First-principles data

PBEsol gives bismuth oxytelluride (space group I4/mmm, no. 139) (+3% uniaxial strain along [001], other dimensions held) a DOS within ~0.2 eV of E$_{F}$ of 0.074 states/eV per atom, an E(ε) − E(0) of 5.475 meV per atom and a uniaxial tensile stress (negative in compression) of 2.877 GPa.
r2SCAN-L predicts that SrCaPb$_{2}$TeSe$_{3}$ (space group Pm, no. 6) has an average volume per atom of 31 Å³/atom.
r2SCAN predicts that CrAl$_{3}$ (space group I4/mmm, no. 139) has a DOS within ~0.4 eV of E$_{F}$ of 0.297 states/eV per atom and a largest local spin magnetic moment μ$_{spin}$ of 2.882 Bohr magnetons.
r2SCAN gives Sr$_{2}$MnO$_{3}$ (space group Immm, no. 71) a lowest zone-centre optic mode frequency (negative when imaginary) of 125.2 1/cm.
PBEsol+SOC gives TiCu2Ga (space group Fm-3m) an average volume per atom of 13 Å³/atom.
PET-OMat-S (machine-learned potential) gives PbSi3CGe3 (space group R3m) (remark: without LO-TO splitting) a top zone-centre optical mode of 707 1/cm.
PBEsol gives AuCu$_{5}$ (space group P-62m, no. 189) (remark: without LO-TO splitting) a top zone-centre optical mode of 235 1/cm.
CAM-B3LYP predicts that In$_{3}$AlPAs$_{3}$ (space group Pmm2, no. 25) (at 2 GPa) has a calculated direct band gap of 3.474 eV.
PBEsol predicts that BeCd2Zn2Te5 (space group Imm2) has an average volume per atom of 29 Å³/atom.
DD-r2SCANH predicts that In3Al2P4Sb (space group Imm2) (+1.6% uniaxial strain along [100], other dimensions held) has a calculated band-gap energy of 1.5 eV.
PBEsol predicts that HfCo$_{2}$Si$_{2}$ (space group I4/mmm, no. 139) has a DOS within ~0.2 eV of E$_{F}$ of 0.503 states/eV per atom, an orientationally averaged unscreened plasma frequency of 4.492 eV, an unscreened plasma energy in the basal plane of 3.745 eV, an ω$_{p}$ ∥ c of 5.699 eV, a ρ × λ (directional average) of 12.14 10⁻¹⁶ Ω m² and a product of resistivity and electron mean free path in the ab plane of 16.13 10⁻¹⁶ Ω m².
r2SCAN predicts that SrAl2Te4 (space group P4/nbm) has a lowest zone-centre optic mode frequency (negative when imaginary) of 42.91 1/cm, an ε$_{∞}$ (isotropic average) of 6.356 and a directionally averaged long-wavelength refractive index of 2.521.
HSE06 gives CaCo$_{2}$SiSb (space group I4mm, no. 107) (+2.4% biaxial strain in the (001) plane, other dimensions held) a calculated band-gap energy of 0.0 eV.
PET-MAD-S 1.6 (machine-learned potential) gives ZrNbRuC (space group P-6m2, no. 187) a bulk elastic modulus of 210 GPa.
r2SCAN predicts that CsAgMgTe$_{2}$ (space group I-4m2, no. 119) (+3% uniaxial strain along [100]) has a length of lattice vector c of 15.82 Å, a ρ$_{calc}$ of 5.004 g/cm³, an average nearest-neighbor distance of 3.090 Å, a shortest bond length from Te to its first coordination sphere of 2.856 Å, a largest Te–ligand distance in the first coordination shell of 2.887 Å and an average Poisson strain of -0.647 %.
HSE06 gives GaBPSb (space group I2$_{1}$2$_{1}$2$_{1}$, no. 24) a lowest zone-centre optic mode frequency (negative when imaginary) of 101.3 1/cm.
PBEsol predicts that PdNi$_{3}$Ge$_{2}$ (space group P4mm, no. 99) has a stiffness matrix element C33 of 319.1 GPa, a stiffness matrix element C44 of 26.50 GPa, an orientationally averaged unscreened plasma frequency of 3.139 eV, an unscreened plasma energy in the basal plane of 3.222 eV, an ω$_{p}$ ∥ c of 2.965 eV and a ρ × λ (directional average) of 27.40 10⁻¹⁶ Ω m².
HSE06 predicts that In2Al2P3As (space group P-4m2) has a calculated band-gap energy of 1.9 eV.
HSE06 predicts that Al$_{2}$ScPd$_{2}$ (space group C2/m, no. 12) (on the lattice of Mg2ScPd2) has a calculated band-gap energy of 0.0 eV.
HSE06 predicts that As2OSeS (space group P1) (remark: doubtful: the cells may differ in a second way, such as a distortion that only some of them made, so their differences needn't come from the stated change) has a calculated direct band gap of 2.560 eV.
PBEsol gives RbVI$_{3}$ (space group P6$_{3}$/mmc, no. 194) (remark: not the ground state) an average volume per atom of 37 Å³/atom. Measurements on RbVI3 (P63cm) find a volume of 37.76 Å³/atom (diffraction).
r2SCAN+D3(BJ) gives TiSn$_{3}$S$_{3}$Se$_{5}$ (space group P3m1, no. 156) (+1.6% uniaxial strain along [1-100]) an E(ε) − E(0) of 2.104 meV per atom and a uniaxial tensile stress (negative in compression) of 1.746 GPa.
r2SCAN predicts that TaVSi2Sb2 (space group P4mm) has a formation enthalpy of -0.3 eV per atom.
LDA gives HPbSeCl (space group C2/m, no. 12) an average volume per atom of 22 Å³/atom.